Computed values

| compound | symmetry | experiment | method | cell volume per atom [Å³/atom] |
|---|---|---|---|---|
| CaGeP2O8 | C2/m | CaGeP2O8 (C2/c): volume = 11.48 Å³/atom (293 K, diffraction) | r2SCAN meta-GGA | 11.5 |